When monoclinic Hf2TiSnS8 [C2/m] is calculated with optB88-vdW, the ΔEf is -1.4 eV/atom.

When the (100) surface plane of orthorhombic Ca2Pt2Ge [Fdd2] (film thickness 4.9 Å) is calculated with optB88-vdW, the DOS within ~0.2 eV of EF is 0.511 states/eV per atom.

When orthorhombic LiCN [Pnma] is calculated with LDA, the me* is 1.28 m0.

We ran HSE06 on a (001) thin film of Nb3WMo2 (parent-cubic {110} orientation, thickness of about 14 Å, with replacement of the outermost molybdenum by cobalt) (remark: doubtful) and found that its DOS within ~0.2 eV of EF is 0.618 states/eV per atom.

When the (10-10) surface plane of trigonal PdNiSn2 [P-3m1] (film thickness 10.4 Å) is calculated with HSE06 (remark: doubtful), the DOS within ~0.2 eV of EF is 0.367 states/eV per atom.

We ran PBEsol on the (010) surface plane of monoclinic NiAgCu2Al6 [Cm] (film thickness 6.2 Å) and found that its γ_surf is 1.3 J/m2.

We ran PBEsol on monoclinic Ba2CaLaTe4 [P2/m] and found that its Debye temperature from elastic constants is 199.0 K.

We ran PBEsol on Re on the Pt site (Re(Pt)) in L1₂-ordered Pt3Ag (sublattice concentration 1/24) and found that its DOS within ~0.4 eV of EF is 0.848 states/eV per atom.

We ran vdW-DF-cx on Mg on the Ga site (Mg(Ga)) in tetragonal GaNbO4 [I-4] (sublattice concentration 1/4) and found that its total spin magnetic moment of the cell is 1 μB and its largest single-site spin moment (m_max) is 0.120 μB.

We ran HSE06 on a neutral vacancy on the Ag sublattice (V(Ag)) in a sheet of Ag2MoBr6 (vs. pure elements, 36 atoms/cell) (remark: doubtful: it includes the strain energy of another functional's geometry) and found that its energy of formation is 1.3 eV.

When Au on the Rh site (Au(Rh)) in triclinic Rh2Pd13 [P-1] (sublattice concentration 1/4) is calculated with PBEsol, the lattice constant a is 4.743 Å, the cell parameter along the b axis is 6.129 Å, the c lattice constant is 8.211 Å, the mean distance between the dopant and its 12 nearest neighbours is 2.756 Å and the change in cell volume per atom is 0.806 %.

When Co on the Al site (Co(Al)) in B2 NiAl [Pm-3m] (sublattice concentration 1/16) is calculated with PBEsol+DMFT, the largest persistent d-electron local moment in the paramagnet is 1.325 μB and the highest instantaneous on-site magnetic moment of the d electrons is 1.738 μB.

We ran r²SCAN on Cd substituting for Mg in Mg2Pd8Zn [Cmmm] (1 in 6) and found that its substitution energy E_sub is 0.7 eV.

When a neutral vacancy on the Cu sublattice (V(Cu)) (7-fold site) in monoclinic ScCu9Al2 [C2/m] (periodic cell with 36 atoms) is calculated with r²SCAN (remark: doubtful: a label or description may not fit the structure that was computed), the DOS within ~0.4 eV of EF is 0.422 states/eV per atom.

When a neutral vacancy on the Sr sublattice (V(Sr)) (8-fold site) in triclinic Sr8In2P [P-1] (vs. pure elements, 33 atoms/cell) is calculated with r²SCAN, the energy of formation is 1.2 eV.

Experiment gives TiO2 (Pnma) a volume of 11.43 Å³/atom (diffraction). We ran MACE-MPA-0 (machine-learned potential) on ramsdellite TiO2 [Pnma] and found that its average volume per atom is 12 Å^3/atom.

When Si on the Sn site (Si(Sn)) in tetragonal SnS2 [I41/amd] (sublattice concentration 1/8) is calculated with PBEsol, the substitution energy E_sub is -0.3 eV.

When Sc substituting for W in WAlO4 [Cmmm] (1 in 4) is calculated with vdW-DF-cx, the substitution energy E_sub is -3.5 eV.

We ran BEEF-vdW on Sn on the In site (Sn(In)) in orthorhombic InGa2N3 [Pmn21] (sublattice concentration 1/4) and found that its substitution energy E_sub is 0.7 eV.

We ran LDA on the (10-10) surface plane of trigonal MgRh3In2 [P-3m1] (film thickness 7.7 Å) (remark: doubtful: it includes the strain energy of another functional's geometry) and found that its γ_surf is 2.2 J/m2.

We ran r²SCAN on Zn on the In site (Zn(In)) (4-fold site) in tetragonal In3O4 [I41/amd] (sublattice concentration 1/12) and found that its substitution energy E_sub is -0.8 eV.

We ran r²SCAN on tetragonal HfZrCN [I-4m2] and found that its ΔEf is -1.6 eV/atom.

When Al on the Ti site (Al(Ti)) in tetragonal TiS2 [I41/amd] (sublattice concentration 1/8) is calculated with HSE06 (remark: doubtful: it includes the strain energy of another functional's geometry), the substitution energy E_sub is 2.2 eV.

When monoclinic ordered WS1.5Te0.5 [P2/m] is calculated with HISS, the me* is 0.51 m0.

When the (101) surface plane of tetragonal Ti2Cr [I4/mmm] (film thickness 5.8 Å) is calculated with r²SCAN, the DOS within ~0.2 eV of EF is 1.359 states/eV per atom.

When the (001) surface plane of triclinic KHSe3 [P-1] (film thickness 12.6 Å) is calculated with HSE06, the EA is 3.5 eV.

We ran EAM (force field) on the (11-20) surface of CoNi2Cu [R-3m] (7.4 Å film) and found that its γ_surf is 2.0 J/m2.

We ran PBEsol on trigonal VMo2CrN4 [P3m1] and found that its bulk elastic modulus is 373 GPa.

When orthorhombic La5Ge2Sb [Fmmm] is calculated with LDA, the DOS within ~0.4 eV of EF is 1.143 states/eV per atom.

We ran PBEsol on a neutral vacancy on the Rh sublattice (V(Rh)) (site 1 of 3) in tetragonal La2ZrRh4Sb3 [P-4m2] (vs. pure elements, 30 atoms/cell) and found that its energy of formation is 0.9 eV.

When trigonal BaSi2 is calculated with MS0, the DOS within ~0.4 eV of EF is 0.216 states/eV per atom.

We ran HSE06 on monoclinic In2MnZr2S6 [C2/m] (remark: not the ground state) and found that its average volume per atom is 24 Å^3/atom.